DFT results

- monoclinic RuCoSi2 [P2_1], (100) slab, 9.1 Å film: PBEsol density of states within about 0.2 eV of the Fermi level 0.484 states/eV per atom
- rhombohedral NaYS2 (sodium yttrium sulfide) [R-3m], neutral vacancy on the yttrium sublattice (VY), 28-atom cell: r2SCAN mean outward shift of the defect site's first shell of neighbours 0.061 Å, largest shift of a host atom 0.103 Å
- Si3CGe2 [I-4m2]: PET-MAD-S 1.6 (machine-learned potential) volume 17.6 Å³/atom
- orthorhombic HfMo2Si6 [C222]: r2SCAN density of states within about 0.2 eV of the Fermi level 0.226 states/eV per atom
- rock salt rubidium bromide, (110) slab, 12.4 Å film: PBE0@PBE calculated smallest direct gap 5.583 eV; vs experiment: bulk RbBr (rocksalt, Fm-3m): band gap 7.4 eV
- tetragonal YFeNiSi2 [I-4m2]: PBEsol elastic constant C33 250.9 GPa, elastic constant C44 112.9 GPa, Poisson's ratio (Hill average) 0.241, longitudinal speed of sound in a polycrystal 6.888 km/s, transverse speed of sound in a polycrystal 4.022 km/s, elastic Debye temperature 545.8 K
- CsCl-type AlRh, platinum incorporated on the rhodium sublattice (PtRh), 12.5% Pt: PBEsol (remark: doubtful) density of states within about 0.4 eV of the Fermi level 0.382 states/eV per atom
- monoclinic Ni3IrSi4 [Pm], aluminum incorporated on the silicon sublattice (AlSi) (site 2 of 4), 12.5% Al: PBE density of states within about 0.4 eV of the Fermi level 0.292 states/eV per atom
- monoclinic Ga3Al3As2P4 [Cm]: PBE+D3(BJ) (remark: doubtful: it includes the strain energy of another functional's geometry) energy of formation -0.43 eV/atom
- β-antimony tetroxide [C2/c], (001) slab, 14.3 Å film: PBEsol work function 6.39 eV
- C11b Cr2Al, (110) slab, 8.3 Å film: PBEsol (remark: doubtful) surface energy 2.57 J/m2
- tetragonal ordered Hf0.5Zr0.5O2 [I4_1/a], (110) slab, 3.6 Å film: LDA ionization energy 6.37 eV
- Pb3Hf2TiO9 [Cm]: PBEsol (remark: doubtful) hole mass (harmonic mean over directions) 0.720 m_e
- rhombohedral NiCO3 (nickel carbonate) [R-3c], nitrogen incorporated on the oxygen sublattice (NO), 16.7% N: PBE (remark: not the ground state) lattice constant a 4.594 Å, lattice constant c 14.73 Å, mean distance from the doped site to its nearest neighbour 1.310 Å, change in volume per atom -3.002 %
- tetragonal AgCuIn4 [I422], (100) slab, 10.2 Å film: PBEsol surface energy 0.71 J/m2
- trigonal ordered GaTe0.5Se0.5 [P-3m1], freestanding sheet, 1 layer: LDA (remark: doubtful) electron affinity 4.41 eV
- B2 LiPd, (110) slab, 6.2 Å film: PBE density of states within about 0.2 eV of the Fermi level 0.400 states/eV per atom
- monoclinic BiSbSeTe2 [Pm]: MACE-MPA-0+D3(BJ) (machine-learned potential) lowest optical phonon at the zone centre (negative if imaginary) 40.31 cm⁻¹
- t-zirconia: HSE03 calculated smallest direct gap 5.529 eV; vs experiment: ZrO2 (tetragonal, P42/nmc): smallest direct gap 5.87 eV (film, nanostructure, 5 nm layers in Al2O3 nanolaminate, Al2O3 absorption subtracted, optical transmission and reflection)
- cubic Ge3As4 [I-43d]: PBE calculated gap between filled and empty levels 0.000 eV
- TiPS3 [R-3], sheet, 2 layers: optB86b-vdW (remark: doubtful) density of states at the Fermi level 0.534 states/eV per atom, spin polarisation near the Fermi level 24.19 %, largest spin moment on one atom 0.547 μB
- orthorhombic Ru2IrAg [Pmmm]: PET-OMAD-S (machine-learned potential) shear modulus (Hill average) 118.7 GPa, Young's modulus (Hill average) 303.7 GPa, Poisson's ratio (Hill average) 0.279, longitudinal speed of sound in a polycrystal 5.155 km/s, transverse speed of sound in a polycrystal 2.853 km/s, elastic Debye temperature 389.9 K
- monoclinic ordered Al1.5Ga0.5O3 [Cm], neutral vacancy on the oxygen sublattice (VO) (site 5 of 6), 40-atom cell: r2SCAN calculated widest gap near the Fermi level 3.075 eV, calculated gap between filled and empty levels 3.075 eV; vs experiment: Al1.5Ga0.5O3 (alloy, R-3c): band gap 7.88 eV (film, XPS energy-loss onset)
- MgLa6Al [P4/mmm], neutral Al vacancy, 32-atom cell: PBEsol density of states within about 0.4 eV of the Fermi level 1.359 states/eV per atom
- YSn3 [Pm-3m], (111) surface, 10.6 Å film: PBE (remark: doubtful) density of states within about 0.2 eV of the Fermi level 0.585 states/eV per atom
- orthorhombic SrAuAs [Cmcm], tellurium incorporated on the arsenic sublattice (TeAs), under +3% of biaxial strain in the (10-10) plane (on the ordered crystal's own axes), 1 in 8: PBE substitution energy 0.19 eV
- tetragonal LuNi2B2C (lutetium nickel borocarbide) [I4/mmm], (100) slab, 3.4 Å film: MS2 density of states within about 0.2 eV of the Fermi level 0.475 states/eV per atom
- orthorhombic Cd3ZnSe2S2 [Pmm2]: PBEsol calculated band gap 0.75 eV
- orthorhombic Si3Ge2C3 [Fmm2]: PBEsol bulk modulus 157 GPa
- α′-Ag3In, neutral vacancy on the silver sublattice (VAg), 32-atom cell, In-rich: MACE-MPA-0 (machine-learned potential) defect formation energy 0.46 eV
- β-FeB [Pnma]: PBEsol density of states within about 0.2 eV of the Fermi level 0.797 states/eV per atom, spin polarisation near the Fermi level -73.93 %, largest spin moment on one atom 1.206 μB; vs experiment: ordered moment 1.1 μB (for Fe, 4 K, magnetisation)
- trigonal AuCu2 [P-3m1], neutral antisite copper on the gold sublattice (CuAu), 27-atom cell, Cu-rich: PET-OMat-S (machine-learned potential) defect formation energy -0.04 eV